Calculated properties

Q: What does LDA (VWN)+SOC give for In (Im-3m)?
A: The DOS near E$_F$ (about ±0.2 eV) is 0.466 states/eV per atom and the average electron speed at the Fermi level is 14.61 10⁵ m/s.

Task: estimate the MACE-MPA-0 (machine-learned potential) result for ZrSiSe (zirconium silicon selenide) (P4/nmm, tetragonal).
Answer: Voigt–Reuss–Hill shear modulus 81.03 GPa, E$_{VRH}$ 189.4 GPa, elastic modulus C$_{11}$ 247.1 GPa, elastic modulus C$_{12}$ 71.22 GPa, elastic modulus C$_{13}$ 47.85 GPa and elastic modulus C$_{33}$ 107.2 GPa

Q: What does HSE06@PBE give for MgS$_2$Sn (P4mm, tetragonal)?
A: The calculated bandgap energy is 1.23 eV.

Task: estimate the DFT-PBEsol result for Cu$_7$Ni (Fm$\bar{3}$m, cubic) (under biaxial strain of -1% in the (001) plane).
Answer: calculated bandgap energy 0.00 eV

Task: estimate the WC result for Ni3CoB4 (Pm).
Answer: volume 7.9 Å3/atom

Q: What does PBE+U give for BaSr2Ni6O12 (P-6)?
A: The E$_{form}$ is -1.53 eV per atom.

Task: estimate the SevenNet-0 (machine-learned potential) result for GeMo$_2$Si$_3$ (Amm2, orthorhombic) (remark: without LO-TO splitting).
Answer: ω$_{max}$(Γ) 339 1/cm

Q: What does PET-OMAD-S (machine-learned potential) give for anatase-type tin(IV) oxide?
A: The lowest optical phonon frequency at Γ (imaginary shown as negative) is 141.8 1/cm.

Task: estimate the DFT-PBEsol result for 2H-carborundum (remark: without LO-TO splitting).
Answer: ω$_{max}$(Γ) 826 1/cm
In experiments on SiC (3C (zinc blende), F-43m), the highest zone-centre phonon is 797.5 cm⁻¹ (292 K, FTIR reflectance).

Q: What does PBE+D3(BJ) give for S$_8$VW$_3$ (Imm2, orthorhombic)?
A: The E$_{form}$ is -0.95 eV per atom.

Task: estimate the PET-OMat-S (machine-learned potential) result for AsGaP$_2$Sb$_2$ (P3m1, trigonal) (remark: without LO-TO splitting).
Answer: ω$_{max}$(Γ) 334 1/cm

Task: estimate the MACE-MPA-0 (machine-learned potential) result for Co$_2$Fe$_3$Pd (Cmmm, orthorhombic) (remark: doubtful: it relaxed to a cell whose proportions differ from the given one's by over 8%).
Answer: volume 12.5 Å3/atom

Task: estimate the PET-OMAD-S (machine-learned potential) result for MgZnO2 (P3m1) (P3m1 order with 50% unlike pairs).
Answer: volume 11.9 Å3/atom

Q: What does DFT-PBE give for AgBr$_6$Rb$_2$Sc (Fm$\bar{3}$m, cubic) (under biaxial strain of +4.5% in the (111) plane, other dimensions fixed)?
A: The mean nearest-neighbor separation is 2.968 angstrom, the shortest Sc–neighbor distance in the first coordination shell is 2.704 angstrom and the longest Sc bond length in the first coordination shell is 2.704 angstrom.

Task: estimate the DFT-PBE result for Al$_2$Ba$_7$Fe$_2$Si$_9$ (Fmm2, orthorhombic).
Answer: E$_{form}$ -0.34 eV per atom

Q: What does optB88-vdW give for Ni$_4$P$_4$SrZr (C2/m, monoclinic) (under biaxial strain of -1% in the (100) plane)?
A: The DOS near E$_F$ (about ±0.2 eV) is 0.317 states/eV per atom.

Task: estimate the HSE06@PBE result for C$_5$Si$_4$Sn (P3m1, trigonal).
Answer: calculated bandgap energy 1.50 eV

Task: estimate the DFT-r2SCAN result for Fe$_3$Hf (R$\bar{3}$m, rhombohedral).
Answer: DOS near E$_F$ (about ±0.4 eV) 0.887 states/eV per atom, spin polarisation in the vicinity of the Fermi level -49.09 % and maximum atom-resolved spin moment 2.527 μB

Task: estimate the HSE06@PBE result for InGa7P8 (P3m1).
Answer: calculated bandgap energy 1.75 eV

Task: estimate the DFT-r2SCAN result for Mg2Cd2SSeTe2 (Pmm2) (+0.5% biaxial strain in the (001) plane).
Answer: volume 29.9 Å3/atom

Q: What does HSE06@PBE give for Ga$_6$In$_2$Se$_7$Te (P3m1, trigonal) (shear strain of +5.4% between the [1$\bar{1}$00] and [0001] directions)?
A: The calculated E$_g$^dir is 0.976 eV.

Q: What does DFT (LDA) give for cubic caesium lead fluoride (Pm$\bar{3}$m, cubic)?
A: The lowest optical phonon frequency at Γ (imaginary shown as negative) is -79.50 1/cm.

Q: What does revPBE give for Co$_6$FePt (P4/mmm, tetragonal) (under biaxial strain of +1.5% in the (110) plane, other dimensions fixed)?
A: The DOS near E$_F$ (about ±0.2 eV) is 1.142 states/eV per atom, the spin polarisation in the vicinity of the Fermi level is -70.48 % and the maximum atom-resolved spin moment is 2.560 μB.

Q: What does GFN1-xTB (tight binding) give for GeN$_4$Si$_2$ (P2$_1$/m, monoclinic) (+2% strain applied along the [010] axis)?
A: The harmonic mean of the directional hole effective masses is 2.030 m₀, the ΔE vs. the undeformed cell is 4.241 meV atom⁻¹ and the σ (uniaxial, tension positive) is 5.753 GPa.

Task: estimate the GFN1-xTB (tight binding) result for C$_2$HfN$_3$Ti$_4$ (R3m, rhombohedral) (under biaxial strain of +0.5% in the (0001) plane).
Answer: ΔE vs. the undeformed cell 0.876 meV atom⁻¹ and half-trace of the in-plane stress tensor (compression negative) 2.156 GPa

Q: What does DFT (LDA) give for Ge$_4$Ta$_3$Zr (Pmm2, orthorhombic) (in the ZrTa$_3$Si$_4$ lattice)?
A: The DOS near E$_F$ (about ±0.2 eV) is 0.491 states/eV per atom.

Q: What does EAM (force field) give for Pt$_3$W (I4/mmm, tetragonal)?
A: The lowest optical phonon frequency at Γ (imaginary shown as negative) is 84.94 1/cm.

Q: What does DFT-HSE06 give for AlTaO4 (P-4m2)?
A: The calculated E$_g$^dir is 4.551 eV.

Q: What does DFT-PBEsol give for cubic BaCl2 (Fm-3m)?
A: The harmonic mean of the directional hole effective masses is 1.126 m₀.

Q: What does PET-OMat-S (machine-learned potential) give for L10 FeNi (P4/mmm, tetragonal)?
A: The lowest optical phonon frequency at Γ (imaginary shown as negative) is 203.2 1/cm.

Q: What does Stillinger-Weber (force field) give for a 2D sheet of SeTeW (-1.2% in-plane biaxial strain)?
A: The ΔE vs. the undeformed cell is 3.811 meV atom⁻¹ and the mean normal membrane stress (tension positive) is -1.559 N/m.

Q: What does DFT-PBE give for KPb$_2$ (Fd$\bar{3}$m, cubic)?
A: The calculated bandgap energy is 0.00 eV.